Simulation summary

rutile MoO2 (#136) (-0.75% biaxial strain in the (110) plane) was studied in PBEsol, where its volume per atom equals 11 Å^3/atom. Experimentally, unstrained MoO2 (P42/mnm) has a volume of 11.02 Å³/atom (diffraction).
O3PbSr (#140) was studied in HSE06, where its volume per atom equals 15 Å^3/atom. As measured, O3PbSr (Pnma) has a volume of 14.54 Å³/atom (diffraction).
Within PBEsol, HfSn2TiS8 (C2/m) (+1.2% biaxial strain in the (001) plane) is found to have a volume per atom of 22 Å^3/atom.
AsGa6P5 (#21) was studied in PBEsol, where its volume per atom equals 20 Å^3/atom.
ordered In0.25Al0.75As0.25Sb0.75 (#25) was studied in PBEsol, where its volume per atom equals 29 Å^3/atom.
Within r2SCAN, Pd8Sn3Pb (Pm) is found to have a volume per atom of 17 Å^3/atom.
AlCuSe2 (#160) was studied in MACE-MPA-0 (machine-learned potential), where its volume per atom equals 22 Å^3/atom. Experiment gives AlCuSe2 (I-42d) a volume of 21.54 Å³/atom (diffraction).
W was studied in PET-OMat-S (machine-learned potential), where its volume per atom equals 16 Å^3/atom. Measurements on it find a volume of 15.85 Å³/atom (298 K, diffraction).
Within HSE06, AsBa2BiLi2 (#187) is found to have a volume per atom of 30 Å^3/atom.
Within PET-OMat-S+D3(BJ) (machine-learned potential), CO2 (P42/mnm) (at 2 GPa) is found to have a volume per atom of 13 Å^3/atom. When CO2 (Pa-3) at ambient pressure is measured, the volume is 14.82 Å³/atom (150 K, diffraction).
MgLaNi2As2 (P-3m1) was studied in PET-OMat-S (machine-learned potential), where its volume per atom equals 17 Å^3/atom.
Within PBEsol, Co5Mn3Pd2 (#156) is found to have a volume per atom of 11 Å^3/atom.